When CuTaTiC (R3m, #160) is calculated with PBEsol, the volume is 13 Å³/atom.
In the lab, unstrained Ti6O (P-31m) shows a volume of 15.43 Å³/atom (diffraction). We ran r²SCAN+rVV10 on Ti6O (P-31m, #162) (uniaxially strained by +2.4% along [0001]) and found that its volume is 15 Å³/atom.